DFT results

Compound & Symmetry & Case & lab value & Functional & Result \\
\hline
K3LaI6 & Fm-3m & - & - & SevenNet-0 (machine-learned potential) & lowest optical phonon frequency at Γ (imaginary shown as negative) -31.51 1/cm \\
C2 Hf1 Si1 & R3m, no. 160 & (0001) in-plane biaxial strain of +0.75% & - & DFT-PBE & lowest optical phonon frequency at Γ (imaginary shown as negative) 134.6 1/cm; mean high-frequency relative permittivity 11.70; static refractive index n(0) averaged over directions 3.421 \\
4H-SiC & P63mc & - & electronic permittivity = 6.56 (4-layer polytype, in the basal plane, long-wavelength limit of Cauchy fit to measured indices) & DFT-PBEsol & lowest optical phonon frequency at Γ (imaginary shown as negative) 188.6 1/cm; mean high-frequency relative permittivity 7.209 \\
LiBS2 & R3m & on the lattice of LiBSe2 & - & MACE-MPA-0 (machine-learned potential) & lowest optical phonon frequency at Γ (imaginary shown as negative) -346.5 1/cm \\